DFT results

In5P3As2 (C2) by HLE16 (remark: doubtful) -> average electronic part of the relative permittivity 10.18, long-wavelength index of refraction (isotropic average) 3.190
Y₂DySi₆ (No. 166) by HSE06 -> net spin moment 0.54 μB/atom
Al₂ScYN₄ (No. 12), +2.4% biaxial strain parallel to (010), zero out-of-plane strain by r²SCAN -> static dielectric constant κ 36.3
KGeO6I (P312) by PBEsol+D3(BJ) -> mean atomic volume 14.3 Å3/atom
Ta2WReP4 (P-6m2) by WC -> mean density of states in a window of roughly ±0.2 eV centred on EF 0.459 states/eV per atom
CaCsCO₃F (No. 187) by HSE06 -> calculated minimum direct energy gap 6.175 eV
MoNi4 (I4/m) by HSE06 -> calculated band gap Eg 0.00 eV [experiment: band gap = 0 eV (metallic, no gap)]
InAlY₂O₆ (No. 14), at the lattice parameters of Sc₂AlInO₆ by r²SCAN (remark: without LO-TO splitting) -> highest optical phonon frequency at Γ 771 cm-1
Ba2MnZn2As2O2 (I4/mmm), -0.5% biaxial strain in the (001) plane by r²SCAN -> out-of-plane strain normal to (001) 0.479 %
YAg2Ga2 (Fmmm) by LDA -> mean density of states in a window of roughly ±0.4 eV centred on EF 0.519 states/eV per atom
RuPt (R-3m) by GGA-PBEsol -> mean atomic volume 14.2 Å3/atom
Mo₅Ta₃ (No. 69) by r²SCAN -> volumetric mass density 12.95 g/cm3, average nearest-neighbor distance 2.752 Å, cell parameter a 6.405 Å, unit cell dimension b 8.953 Å, lattice constant c 9.147 Å, mean distance between the tantalum site and the 8 closest atoms 2.772 Å
α-ThSi2-type LaGe₂ (No. 141) by r²SCAN -> lowest optical phonon frequency at Γ (imaginary shown as negative) 59.45 cm-1
HgAu₂Cl₂Br₂ (No. 5) by LDA (remark: doubtful: it includes the strain energy of another functional's geometry) -> ΔHf -0.37 eV per atom
dolomite CaMgC2O6 (R-3), +1.5% uniaxial strain along [0001], other dimensions held by DD-RSH-CAM -> calculated minimum direct energy gap 10.67 eV
ZnCaP (No. 12), [010] axis strained uniaxially by +2% by HSE12s -> calculated band gap Eg 1.07 eV